Simulation summary

According to PET-OMat-S (machine-learned potential), ScTi4Tl5 (P4/mmm, tetragonal) has a volume per atom of 21 Å³ per atom.

Experimentally, La2GeI2 (R-3m) at ambient pressure has a volume of 37.51 Å³/atom (diffraction). At the rev-vdW-DF2 level, La2GeI2 (R-3m) (at 4 GPa) shows a volume per atom of 33 Å³ per atom.

At the DFT (r2SCAN) level, Hf2TaB6 (P6/mmm, hexagonal) shows a volume per atom of 10 Å³ per atom.

At the PET-OMat-S (machine-learned potential) level, Al6BAs7 (R3m) (+0.75% biaxial strain in the (0001) plane) shows a volume per atom of 22 Å³ per atom.

According to DFT (r2SCAN), TiCrAs (P-62m, hexagonal) has a volume per atom of 14 Å³ per atom.

According to DFT (PBEsol), PbTaNO2 (P4/mmm, tetragonal) has a volume per atom of 13 Å³ per atom.

According to PET-OMat-S (machine-learned potential), Fe4MnRuPt4Ni2 (P4mm, tetragonal) has a volume per atom of 13 Å³ per atom.

According to hybrid DFT (HSE06), MgMoIr2 (P4/mmm, tetragonal) has a volume per atom of 15 Å³ per atom.

When unstrained CsPbI3 (Pnma) is measured, the volume is 47.46 Å³/atom (295 K, diffraction). At the DFT (r2SCAN) level, cesium lead iodide (CsPbI3) (Cmcm, orthorhombic) ((001)-plane biaxial strain: +0.8%) shows a volume per atom of 47 Å³ per atom.

At the DFT (PBEsol) level, Mn2FeAs (F-43m) (+1% biaxial strain in the (110) plane) shows a volume per atom of 11 Å³ per atom.

According to AM05, RbCaSbBr6 (P-31c, trigonal) has a volume per atom of 40 Å³ per atom.

According to r²SCAN+D3(BJ), As4Se2S3 (C2/c, monoclinic) (under uniaxial strain of -3.6% in the [100] direction) has a volume per atom of 25 Å³ per atom.

According to PET-OMat-S (machine-learned potential), cubic double perovskite Ba2BiTaO6 (under 5 GPa) has a volume per atom of 16 Å³ per atom.

At the hybrid DFT (HSE06) level, TaNbPd4 (Cmmm) shows a volume per atom of 16 Å³ per atom.

When Rb2PdHg2Cl8 (C2/m) is measured, the volume is 27.85 Å³/atom (diffraction). According to DFT (r2SCAN), Rb2PdHg2Cl8 (C2/m, monoclinic) has a volume per atom of 28 Å³ per atom.

According to HSEsol+SOC, La3Au2Sn4 (C2/m) has a volume per atom of 27 Å³ per atom.